## PtTiSi (space group F-43m), uniaxial strain ε = -0.5% along [001]
B3LYP results
calculated band-gap energy: 2.06 eV

## GeSb2Se2Te2 (space group R3m)
DFT-HSE06 results
remark: doubtful: the k-points may have missed a band edge, or a crossing of bands
calculated band-gap energy: 0.40 eV

## Sc2BeP2S (space group P-6m2)
rSCAN results
calculated band-gap energy: 0.72 eV

## wurtzite GaN (space group P63mc)
GW (G₀W₀@PBE) results
calculated band-gap energy: 2.83 eV
lab value: band gap = 3.5 eV (bulk)

## 2H-SiGe
optB88-vdW results
calculated band-gap energy: 0.54 eV
lab value: Si0.5Ge0.5 (alloy, amorphous): optical gap = 1.43 eV (film, hydrogenated a-Si,Ge:H, about 50 at.% Ge, magnetron sputtered, Tauc plot)

## Zn3MgO4 (space group Pm), sheared by +1.5% between the [100] and [001] axes
DFT-PBE results
calculated band-gap energy: 1.28 eV
lab value: Zn3MgO4 (alloy, P63mc): band gap = 3.83 eV (film, optical absorption)

## Zr2SrCaO6 (space group P4/mmm)
DFT-PBE results
calculated band-gap energy: 3.33 eV

## ScInO3 (space group P3m1), (11-20) in-plane biaxial strain of +1.2%
vdW-DF-cx results
calculated band-gap energy: 2.06 eV